DFT results

rMS-RPBEl predicts that the (11-20) face of AgCu in R-3m, No. 166 (5.5 Å slab) has a density of states within about 0.2 eV of the Fermi level of 0.354 states/eV per atom.
DFT-LDA gives the (001) face of HfNi2Te3 in C2/m, No. 12 (7.1 Å slab) a density of states within about 0.2 eV of the Fermi level of 0.895 states/eV per atom.
DFT-LDA predicts that ZrTiSi in P4/nmm has a density of states within about 0.2 eV of the Fermi level of 0.883 states/eV per atom.
r²SCAN gives the (100) surface of NbW2Mo8 in C2/m (11.2 Å film) a density of states within about 0.2 eV of the Fermi level of 0.729 states/eV per atom.
rVV10 predicts that a sheet of Hf2SnSe5Te in Cm (1 layer) has a density of states within about 0.2 eV of the Fermi level of 0.261 states/eV per atom.
GGA-PBEsol predicts that the (100) face of SrScP in P4/nmm, No. 129 (16.6 Å slab) has a density of states within about 0.2 eV of the Fermi level of 0.839 states/eV per atom.
GGA-PBEsol predicts that the (11-20) face of CoNi3Cu4 in R3m, No. 160 (3.7 Å slab) (remark: doubtful) has a density of states within about 0.2 eV of the Fermi level of 1.092 states/eV per atom and a spin polarisation near the Fermi level of -67.17 %.
rev-vdW-DF2 gives the (010) face of Mg5Rh6Sn in Cmmm, No. 65 (19.7 Å slab) (remark: doubtful) a density of states within about 0.2 eV of the Fermi level of 0.499 states/eV per atom.
GGA-PBEsol gives the (001) face of Co2Ag2Cu in C2/m, No. 12 (16.6 Å slab) a density of states within about 0.2 eV of the Fermi level of 1.133 states/eV per atom, a spin polarisation near the Fermi level of -72.99 % and a largest spin moment on one atom of 1.769 μB.
DFT-LDA predicts that a two-dimensional crystal of TaGeTe4 in Cmc21, No. 36 (layer count 2) has a density of states within about 0.2 eV of the Fermi level of 0.463 states/eV per atom.
GGA-PBEsol gives the (010) face of La2PdZn in P21/m, No. 11 (9.2 Å slab) a density of states within about 0.2 eV of the Fermi level of 0.876 states/eV per atom.
HSE gives the (100) face of HfMoN2 in Pnma, No. 62 (8.1 Å slab) a density of states within about 0.2 eV of the Fermi level of 0.278 states/eV per atom.
GGA-PBEsol gives the (110) face of Nb4VC5 in C2/m, No. 12 (5.9 Å slab) a density of states within about 0.2 eV of the Fermi level of 0.539 states/eV per atom.
PBEsol+SOC gives CoPtNi2Al2 in P4mm, No. 99 a density of states within about 0.2 eV of the Fermi level of 0.837 states/eV per atom, a largest spin moment on one atom of 1.156 μB and a largest orbital moment on one atom, in size of 0.076 μB.
vdW-DF2 predicts that the (10-10) face of V2Fe3Si in P63/mmc, No. 194 (12.0 Å slab) (remark: doubtful) has a density of states within about 0.2 eV of the Fermi level of 1.388 states/eV per atom, a spin polarisation near the Fermi level of -8.04 % and a largest spin moment on one atom of 2.461 μB.
r²SCAN gives the (0001) face of MnPt3 in P63/mmc, No. 194 (6.8 Å slab) a density of states within about 0.2 eV of the Fermi level of 0.781 states/eV per atom, a spin polarisation near the Fermi level of -6.90 % and a largest spin moment on one atom of 4.345 μB.
r²SCAN gives the (10-10) face of ZrAu2Al in P63/mmc, No. 194 (11.5 Å slab) a density of states within about 0.2 eV of the Fermi level of 0.512 states/eV per atom.
DFT-LDA predicts that the (110) surface of CrGeO4 in I41md (4.4 Å film) has a density of states within about 0.2 eV of the Fermi level of 0.303 states/eV per atom, a spin polarisation near the Fermi level of 100 % and a largest spin moment on one atom of 1.827 μB.
r2SCAN+D3(BJ) predicts that the (10-10) face of Sc3PdAl3Si2 in P-62m, No. 189 (22.8 Å slab) has a density of states within about 0.2 eV of the Fermi level of 0.339 states/eV per atom.
GGA-PBEsol predicts that the (110) surface of Hf2CN in P4/nmm (6.8 Å film) has a density of states within about 0.2 eV of the Fermi level of 0.218 states/eV per atom.
HSE06+D3(BJ) gives a two-dimensional crystal of Nb3Te2 in I4/mmm, No. 139 (thickness 1 layer) a density of states within about 0.2 eV of the Fermi level of 0.329 states/eV per atom.
As measured, CoPt (P4/mmm) has an ordered moment of 1.7 μB (powder, for Co, neutron diffraction). BEEF-vdW predicts that CoPt in P-3m1, No. 164 has a density of states within about 0.2 eV of the Fermi level of 0.721 states/eV per atom, a mean Fermi velocity of 4.857 10⁵ m/s, a spin polarisation near the Fermi level of -48.20 % and a largest spin moment on one atom of 1.856 μB.
DFT-LDA gives the (100) face of Au4Ag5In in C2/m, No. 12 (21.7 Å slab) (remark: doubtful) a density of states within about 0.2 eV of the Fermi level of 0.258 states/eV per atom.
GGA-PBEsol predicts that LaCu2 in I41/amd, No. 141 has a density of states within about 0.2 eV of the Fermi level of 0.650 states/eV per atom.